{"formula": "MgRuS2", "sg": "P-3m1", "xc": "r²SCAN", "ion-clamped dielectric constant (r²SCAN)": 12.06}
{"formula": "GaTe", "sg": "R3m", "xc": "r²SCAN", "ion-clamped dielectric constant (r²SCAN)": 7.93, "lab value": "GaTe (C2/m): electronic permittivity 6.2"}
{"formula": "Bi2Ge3O9", "sg": "P63/m", "xc": "r²SCAN", "ion-clamped dielectric constant (r²SCAN)": 3.73}
{"formula": "cryolite-type Na3ScF6", "xc": "r²SCAN", "ion-clamped dielectric constant (r²SCAN)": 1.99}
{"formula": "GaO", "sg": "P6_3/mmc", "xc": "r²SCAN", "ion-clamped dielectric constant (r²SCAN)": 5.02}
{"formula": "rutile-type ZrO2", "xc": "r²SCAN", "ion-clamped dielectric constant (r²SCAN)": 4.67, "lab value": "ZrO2 (phase not stated): electronic permittivity 4.8 (refractive index squared)"}
{"formula": "ScNb3O6", "sg": "P6322", "xc": "r²SCAN", "ion-clamped dielectric constant (r²SCAN)": 9.30}
{"formula": "K3NbTeS3", "sg": "Pm", "xc": "r²SCAN", "ion-clamped dielectric constant (r²SCAN)": 4.10}
{"formula": "ZnAlSbTe", "sg": "Pmn2_1", "xc": "r²SCAN", "ion-clamped dielectric constant (r²SCAN)": 9.01}
{"formula": "Sr3CuSbTe2", "sg": "P63/mmc", "xc": "r²SCAN", "ion-clamped dielectric constant (r²SCAN)": 7.77}
{"formula": "MgGeTeO6", "sg": "P4_2nm", "xc": "r²SCAN", "ion-clamped dielectric constant (r²SCAN)": 3.87}
{"formula": "AlRhO3", "sg": "P6_3/mmc", "xc": "r²SCAN", "ion-clamped dielectric constant (r²SCAN)": 5.81}
{"formula": "natisite-type Li2TiGeO5", "xc": "r²SCAN", "ion-clamped dielectric constant (r²SCAN)": 3.52}
{"formula": "ordered Rb0.5K0.5F", "sg": "P6_3/mmc", "xc": "r²SCAN", "ion-clamped dielectric constant (r²SCAN)": 2.02}
{"formula": "MgZn3O4", "sg": "P63mc", "xc": "r²SCAN", "ion-clamped dielectric constant (r²SCAN)": 3.78}
{"formula": "BaCuMgInSe4", "sg": "I-4", "xc": "r²SCAN", "ion-clamped dielectric constant (r²SCAN)": 6.64}
{"formula": "Cs11La13N2S23", "sg": "Pm", "xc": "r²SCAN", "ion-clamped dielectric constant (r²SCAN)": 4.68}
{"formula": "Sr2BeAs2", "sg": "Ibam", "xc": "r²SCAN", "ion-clamped dielectric constant (r²SCAN)": 8.24}
{"formula": "alpha-Ga2O3", "sg": "R-3c", "xc": "r²SCAN", "ion-clamped dielectric constant (r²SCAN)": 4.01, "lab value": "electronic permittivity 3.69 (α, corundum)"}
{"formula": "Lu2BiO3Cl3", "sg": "P2_1/m", "xc": "r²SCAN", "ion-clamped dielectric constant (r²SCAN)": 3.63}
{"formula": "AlGeAsO6", "sg": "P42nm", "xc": "r²SCAN", "ion-clamped dielectric constant (r²SCAN)": 3.83}
{"formula": "rock-salt CaO", "sg": "Fm-3m", "xc": "r²SCAN", "ion-clamped dielectric constant (r²SCAN)": 3.52, "lab value": "electronic permittivity 3.28 (square of refractive index, labelled sodium D line)"}
{"formula": "ordered MgTe0.75S0.25", "sg": "Pmm2", "xc": "r²SCAN", "ion-clamped dielectric constant (r²SCAN)": 4.78}
{"formula": "BiB3O6", "sg": "C2", "xc": "r²SCAN", "ion-clamped dielectric constant (r²SCAN)": 3.45, "lab value": "electronic permittivity 2.9 (monoclinic, single crystal, along b, 300 K, polarized IR reflectivity)"}